DFT results

compound, symmetry, case, theory, remark, result, expt.
Cs3TaSe4, I-42m, -, MACE-MPA-0 (machine-learned potential), without LO-TO splitting, ω_max(Γ) 265 1/cm, -
monoclinic ZrCdSi2O7, C2, -3% [100] uniaxial strain, GW (G0W0 from HSE06), -, calculated E_g 6.50 eV, -
HoInSe2, R-3m, -, r²SCAN, -, average volume per atom 28.2 Å3/atom, -
trigonal Al5InP2As4, P3m1, -1% biaxial strain parallel to (0001), SevenNet-0 (machine-learned potential), -, E_strained − E_unstrained 2.069 meV/atom; average in-plane stress (tensile positive) -1.422 GPa, -
MgLa2FeO6, C2/m, at 4 GPa, GGA-PBEsol, -, average volume per atom 11.0 Å3/atom, -
tetragonal Rh5ScSb, P4/mmm, at the lattice parameters of ScPd5Sb, MS-PBEl, -, density of states within about 0.2 eV of the Fermi energy 0.922 states/eV per atom, -
tetragonal BaNi2As2, I4/mmm, -, SevenNet-0 (machine-learned potential), -, average volume per atom 20.4 Å3/atom, -
triclinic C7H8O2Te, P-1, "ε = +1.5% along [010], all other strain components zero", HSEsol, "doubtful: a control may not isolate what it is meant to, or may not be quite as described", calculated E_g 2.96 eV, -
tetragonal AgCaF4, I4/mcm, -, r²SCAN, -, lattice parameter along the a axis 5.509 Å; c lattice constant 10.87 Å; ρ_calc 4.508 g/cc; average nearest-neighbor distance ⟨d_NN⟩ 2.145 Å, "a = 5.493, c = 10.86 Å (KBrF4 type)"
tetragonal Hg2SiTe4, I-42m, -, PBEsol+D3(BJ), -, calculated E_g^dir 0.707 eV, -
orthorhombic Sn2PbBaO6, Pmm2, -1.5% biaxial strain parallel to (010), r²SCAN, -, lattice parameter along the a axis 4.059 Å; length of lattice vector b 8.309 Å; c lattice constant 4.057 Å; ρ_calc 8.227 g/cc; average nearest-neighbor distance ⟨d_NN⟩ 2.170 Å; minimum first-shell distance around Pb 2.565 Å, -
tetragonal Hf2CuSb3, P-4m2, -, SOGGA, -, average volume per atom 20.8 Å3/atom, volume 22.03 Å³/atom (diffraction)
hexagonal Cu3Ta, P6_3/mmc, -, GGA-PBEsol, -, softest optical mode frequency at q = 0 (negative if unstable) -28.32 1/cm, -
triclinic C5H6N2S5, P-1, -, r²SCAN+D3(BJ), doubtful, direction-averaged hole mass m_h (harmonic mean) 4.124 m_e, -
triclinic C14H22CuN4, P-1, -, HSE06+D3(BJ), doubtful: the cell isn't fully relaxed, softest optical mode frequency at q = 0 (negative if unstable) -31.01 1/cm, -
rhombohedral Y3C2, R-3m, -1.6% biaxial strain parallel to (11-20), r²SCAN, -, lattice parameter along the a axis 3.594 Å; c lattice constant 27.75 Å; ρ_calc 4.616 g/cc; average nearest-neighbor distance ⟨d_NN⟩ 2.411 Å; minimum first-shell distance around C 2.365 Å; distance from C to its farthest first-shell neighbor 2.636 Å, -
rhombohedral CoRu3Nb2, R-3m, at the lattice parameters of Nb2Fe3Co, GGA-PBEsol, -, density of states within about 0.2 eV of the Fermi energy 0.995 states/eV per atom, -
tetragonal ZnTiLa2As2O2, P-4m2, -, HSE, -, average volume per atom 19.2 Å3/atom, -
cubic Au3Sb, Pm-3m, -, revTPSS, -, density of states within about 0.2 eV of the Fermi energy 0.304 states/eV per atom; avg. Fermi velocity v_F 10.14 10⁵ m/s, -
Cu10AlIn, P-62m, -, SCAN+rVV10, -, average volume per atom 12.1 Å3/atom, -
NbMn2Te6, C2/m, -0.8% biaxial strain in the (010) plane, HSEsol, -, net magnetic moment μ 0.69 μB per atom, -
tetragonal Al5PdLa, P4/mmm, -, PET-OMat-S (machine-learned potential), -, elastic stiffness constant C44 52.17 GPa; ν_H 0.221; isotropic aggregate V_P 5.744 km/s; aggregate shear-wave velocity V_S 3.438 km/s; elastic Debye temperature θ_D 418.7 K, -
trigonal Cu3W2Ti2, P3m1, -, HSE, -, formation energy per atom 0.15 eV/atom, -
cubic NiNb7, Im-3m, -, WC, -, calculated E_g 0.00 eV, -